{"compound": "Rb2W2O7", "space_group": "P21/c, no. 14", "method": "r2SCAN+U", "V/N [A^3/atom]": 15.5}
{"compound": "stannite CuZn2GaSe4", "space_group": "I-42m", "method": "HSE06", "V/N [A^3/atom]": 22.7}
{"compound": "ScMoO4", "space_group": "P2/c, no. 13", "method": "r2SCAN", "V/N [A^3/atom]": 11.2}
{"compound": "Ba3Sn2", "space_group": "P4/mbm, no. 127", "method": "r2SCAN", "V/N [A^3/atom]": 43.2}
{"compound": "Mn5Al", "space_group": "C2/m, no. 12", "method": "r2SCAN", "V/N [A^3/atom]": 14.4}
{"compound": "Fe2NiB", "space_group": "I-4, no. 82", "method": "r2SCAN", "V/N [A^3/atom]": 9.7}
{"compound": "NdCd6", "space_group": "I4/mmm", "method": "r2SCAN", "V/N [A^3/atom]": 22.8}
{"compound": "MnSb2O6", "space_group": "P-31m", "method": "r2SCAN", "V/N [A^3/atom]": 12.2, "lab value": "volume = 12.16 Å³/atom (298 K, diffraction)"}